With HSE06 hybrid DFT, we obtain for tetragonal magnesium zinc oxide (MgZn4O5) (I-4m2) a calculated band gap of 2.79 eV. Experimentally, Mg0.2Zn0.8O (wurtzite, P63mc) has a band gap of 3.58 eV (film, 300 K, UV-Vis transmittance and reflectance).
With BEEF-vdW, we obtain for hexagonal calcium yttrium boride (CaYB4) (P6/mmm) (constrained to the CaScB4 lattice) a density of states within about 0.2 eV of the Fermi level of 0.261 states/eV per atom.
With r2SCAN+D4+SOC, we obtain for monoclinic Ag2FrRbSeTe (C2/m) (remark: doubtful: it includes the strain energy of another functional's geometry) an energy of mixing from FrRbAg2Te2 and FrRbAg2Se2 in the P-3m1 structure of 5.956 meV/atom.
With r2SCAN+D3(BJ), we obtain for tetragonal Bi2OS2 (P4/nmm) ((110)-plane biaxial strain: +3%, cell clamped out of plane) an energy relative to the unstrained cell of 18.89 meV/atom and a mean in-plane stress, positive in tension of 4.222 GPa.
With HSE06 hybrid DFT, we obtain for SrCaAuSb (F-43m) (+1.5% uniaxial strain along [100]) a volume of 28.9 Å³ per atom.
With MACE-MPA-0+D3(BJ) (machine-learned potential), we obtain for rhombohedral lead bismuth tin oxide (PbBi2SnO6) (R3) a volume of 15.8 Å³ per atom.
Calculations on monoclinic scandium indium aluminum nitride (Sc2InAlN4) (Pm) with HSE06 hybrid DFT yield a lowest optical phonon at the zone centre (negative if imaginary) of 121.4 cm⁻¹.
With HSE06 hybrid DFT, we obtain for BGa3Al4N8 (P3m1) a calculated smallest direct gap of 4.412 eV.
With HSE06 hybrid DFT, we obtain for Ga3AlNSbAs2 (Pm) a density of states within about 0.4 eV of the Fermi level of 0.064 states/eV per atom and an energy of mixing from Ga3AlNAs3 and Ga3AlNSb3 in the Pm structure of 24.63 meV/atom.
Calculations on tetragonal hafnium niobium carbide (Hf3NbC4) (P4/mmm) with PBEsol+DMFT yield a largest lasting moment of a d shell in the paramagnet of 0.073 μB, a largest instantaneous moment of a d shell of 1.642 μB and a mass enhancement of the quasiparticles of 1.019.
Calculations on ZnGa2SiAs3P (Cm) with HSE06 hybrid DFT yield a volume of 21.6 Å³ per atom.
Calculations on tetragonal manganese gallium germanide (MnGaGe) (P4/nmm) ([100] axis strained by -2.4%, remaining dimensions unchanged) with BEEF-vdW yield a net moment of 0.71 μB per atom. In the lab, unstrained MnGaGe (Cu2Sb type, P4/nmm) shows a saturation moment per atom of 0.553 μB.